Computed values

Calculations on Ga2AlAs3 [P3m1] (on the lattice of Ga2AlP3) with GW (G0W0@PBEsol) yield a computed band gap of 1.56 eV.
Calculations on bcc Fe with DFT (LDA) yield a volume of 10.5 Å³/atom. In the lab, Fe (Im-3m) shows a volume of 11.64 Å³/atom (10 K, diffraction).
With DFT-PBEsol, we obtain for YNbO4 [P21/c] a hole mass (harmonic mean over directions) of 5.896 m_e.
Calculations on Ca2F6Pb [P-3m1, trigonal] (biaxial ε∥ = +0.5%, (11-20) plane) with DFT-PBE yield a strain normal to the (11-20) plane of -0.522 %.
With DFT-PBEsol, we obtain for AlMoRu2 [Fm-3m, cubic] an elastic constant C44 of 119.3 GPa, a Poisson's ratio (Hill average) of 0.338, a longitudinal speed of sound in a polycrystal of 6.361 km/s, a transverse speed of sound in a polycrystal of 3.147 km/s and an elastic Debye temperature of 437.9 K.
Calculations on AlN4Y3 [P3m1, trigonal] with DFT-PBEsol yield a density of 4.579 g/cm³, a mean distance to the nearest neighbour of 2.115 Å, a lattice constant a of 3.708 Å, a lattice constant c of 10.65 Å and a mean distance from the Y site to its 4 nearest neighbours of 2.227 Å.
Calculations on MoN2Zr [P-6m2, hexagonal] (biaxial ε∥ = +2%, (10-10) plane) with DFT (LDA) yield a density of states within about 0.2 eV of the Fermi level of 0.363 states/eV per atom.
With DFT (r2SCAN), we obtain for Ge3SiTi2 [Cm, monoclinic] an energy of formation of -0.13 eV/atom.
With PBE+D3, we obtain for zincblende AlP (biaxial ε∥ = -2%, (001) plane) a mean electronic relative permittivity of 8.114, a long-wavelength refractive index (mean over directions) of 2.849 and a birefringence (extraordinary less ordinary index) of 0.038. Measurements on unstrained AlP (sphalerite, F-43m) find an electronic permittivity of 7.5 (derived from refractive index measurements). Measurements on unstrained AlP (zinc-blende, F-43m) find a refractive index of 2.99 (at 500 nm).
Calculations on GePb3C4 [R3m] with optB88-vdW yield a density of states within about 0.2 eV of the Fermi level of 0.176 states/eV per atom.
Calculations on As2Ga3Sb [P3m1, trigonal] with PET-OMat-S (machine-learned potential) yield a bulk modulus of 52 GPa.
Calculations on Zn2GeSiN4 [P21] with DFT (r2SCAN) yield a shortest distance from Ge to its first shell of neighbours of 1.842 Å and a longest distance from Ge to its first shell of neighbours of 1.864 Å.